PBEsol+U predicts that a (001)-oriented film of PbS (about 15 Å thick, with zinc in place of the outermost lead) has a work function φ of 5.4 eV. GGA-PBEsol gives the (11-20) surface of WMo6 (R-3) (17.6 Å film) a work function φ of 4.3 eV. GGA-PBE gives the (11-20) TiNiSi4 surface (R-3m) (3.7 Å thin film) a work function φ of 4.3 eV. GGA-PBEsol predicts that the (0 0 1) HfPdSi surface (Pnma) (3.8 Å thin film) has a work function φ of 3.7 eV. vdW-DF-cx gives the (1 0 0) FeGa3 surface (P42/mnm) (12.4 Å thin film) (remark: doubtful) a work function φ of 4.3 eV. GGA-PBEsol predicts that a (110) film of YAuPb (about 10 Å thick, with Hg for the outermost Au) has a work function φ of 4.3 eV. GGA-PBEsol predicts that a (110)-oriented film of CdO (about 9 Å thick, with nickel in place of the outermost cadmium) has a work function φ of 5.2 eV. DFT-LDA predicts that the (11-20) surface of AlB2-type ScB2 (P6/mmm) (6.3 Å film) has a work function φ of 3.8 eV. When it is measured, the work function is 5 eV (single crystal, (11-20) face, synchrotron X-ray photoemission). r2SCAN meta-GGA predicts that the (10-10) NiCuSb2 surface (P-3m1) (3.5 Å thin film) has a work function φ of 4.9 eV. GGA-PBE predicts that the (0001) Ru surface (12.7 Å thin film) has a work function φ of 5.0 eV. Experimentally, it has a work function of 5.52 eV (single crystal, (0001) face, photoemission). PBE+D3(BJ) gives the (0 0 1) AuIn2Sb2 surface (P2/c) (11.4 Å thin film) a work function φ of 4.3 eV. DFT-LDA predicts that a neutral Ga vacancy (next to 1 Ga and 3 Se) in a sheet of Ga2SeS (36-atom cell) (remark: doubtful) has a work function φ of 5.7 eV. GGA-PBEsol predicts that the (1 0 0) GaAl2 surface (C2/m) (14.1 Å thin film) has a work function φ of 4.2 eV. RPBE predicts that the (1 0 0) Ga3NAs2 surface (I-4m2) (5.7 Å thin film) has a work function φ of 4.4 eV. DFT-LDA gives the (0 0 1) CaBi2 surface (Cmcm) (6.8 Å thin film) a work function φ of 4.2 eV. GGA-PBEsol gives the (1 1 0) TiIrSi2 surface (Pmc21) (8.9 Å thin film) a work function φ of 4.7 eV. r2SCAN+D3(BJ)-ATM gives a sheet of Hf2Te3S3 (under +1% of biaxial strain in its plane) a work function φ of 4.5 eV. revPBE predicts that the (11-20) Ni2Al5 surface (R-3m) (5.6 Å thin film) has a work function φ of 4.0 eV. r2SCAN meta-GGA predicts that the (1 0 0) CoNiAl2 surface (P21) (9.1 Å thin film) has a work function φ of 4.6 eV. GGA-PBE gives the (10-10) surface of WN (P63mc) (5.1 Å film) a work function φ of 4.9 eV. When WN (phase not stated) is measured, the work function is 5 eV (capacitor top electrode material). r2SCAN meta-GGA gives the (11-20) surface of Co3Ge2 (P-6m2) (7.9 Å film) (remark: doubtful) a work function φ of 4.7 eV. GGA-PBEsol gives the (1 1 1) CuAu3 surface (Pm-3m) (6.9 Å thin film) a work function φ of 5.3 eV. GGA-PBEsol gives the (0 0 1) Ni3Al4 surface (C2/m) (13.6 Å thin film) a work function φ of 4.5 eV. r2SCAN meta-GGA gives the (1 0 0) PtPdSi surface (I-4m2) (6.1 Å thin film) a work function φ of 4.9 eV.